Mn2RuC6N6 (P-31m) / HSE12s / computed band gap 4.74 eV
CuAgAl2Te4 (Ama2) / DFT-PBEsol / computed band gap 0.00 eV
SnNbMo2S8 (P-6m2) / HSE06+D3(BJ) / computed band gap 0.00 eV
C4H5BrIN3 (P-1) / TASK / computed band gap 2.54 eV
MgCdZn2S4 (I-42m), +2.25% equibiaxial strain in (001) / r²SCANh / computed band gap 3.07 eV
SiF4 (C2/c), +2% equibiaxial strain in (001) / TASK / computed band gap 11.80 eV
Hf6Co4Cu5Au (Amm2), under 12 GPa / DFT-HSE06 / computed band gap 0.00 eV
C18H10Te4 (P-1), under 1.5 GPa / vdW-DF3-opt2 / computed band gap 0.00 eV
Ti2SiGe (C2/m), +0.5% equibiaxial strain in (100) / DFT-r2SCAN / computed band gap 0.00 eV
Au2SnSb (P4/mmm) / rSCAN / computed band gap 0.00 eV
C2H9N11O8 (C2/c) / DD-r²SCANH / computed band gap 6.41 eV
Li7TaO6 (R3) / GLLB-SC / computed band gap 7.39 eV
GdSc2ZnN (P4/mmm) / DFT-HSE06 / computed band gap 0.00 eV
La3Au3Bi4 (I-43d) / DFT-PBEsol / computed band gap 0.44 eV
Ca5P8 (C2/m), +1% equibiaxial strain in (001) / DFT-HSE06 / computed band gap 1.95 eV
Ti3MoAl2 (Cmmm), on the lattice of Ti3MoGa2 / DFT-r2SCAN / computed band gap 0.00 eV
Nb2SSeTe2 (P3m1), ordered, space group P3m1, 31% unlike pairs / HSE06+D3(BJ) / computed band gap 0.00 eV
Ca2Ta2O7 (Fd-3m), uniaxial ε_[110] = +1%, ε⊥ = 0 / DD-RSH-CAM / computed band gap 4.54 eV
C4HClN2S2 (P21/c), at 1 GPa / HSEsol / computed band gap 2.21 eV
NaTaF6 (Fm-3m), +1% equibiaxial strain in (111) / DD-r²SCANH / computed band gap 13.08 eV
β-MgMoO4 (C2/m), uniaxial ε_[100] = +4.5%, ε⊥ = 0 / DFT-HSE06 / computed band gap 5.32 eV [measured: MgMoO4 (C2/m): optical gap 4.97 eV (the energy at which the edge's Urbach tails converge, from 100 to 500 K, by optical absorption, on a single crystal)]
Ba2Pd6GaAs (R-3m), -1.5% uniaxial strain along [0001] / AM05 / computed band gap 0.00 eV
C2I4O2Pt2 (C2/c), -0.75% equibiaxial strain in (001) / r²SCANh / computed band gap 2.43 eV
Co6InGa3Al2 (Cm) / DFT (LDA) / computed band gap 0.00 eV
Ga7N3As3Sb (Imm2), uniaxial ε_[100] = +2%, ε⊥ = 0 / DFT-PBEsol / computed band gap 0.00 eV
Be2SnGePAs3 (P1), in the unit cell of Be2SnPbPAs3 / DFT-PBEsol / computed band gap 0.57 eV
MoAu5 (P2/m) / DFT-HSE06 / computed band gap 0.00 eV
Gd3Pb7 (Cmmm) / DFT-HSE06 / computed band gap 0.00 eV
Co3Cu3Sn2 (Pmmm), -2% uniaxial strain along [010] / PBEsol+DMFT / computed band gap 0.00 eV
Al2V3Mo2 (R-3m) / DFT-HSE06 / computed band gap 0.00 eV
FeV2S6 (C2/m) / HSE06+D3(BJ) / computed band gap 0.00 eV
SiSn (F-43m) / DFT-HSE06 / computed band gap 1.11 eV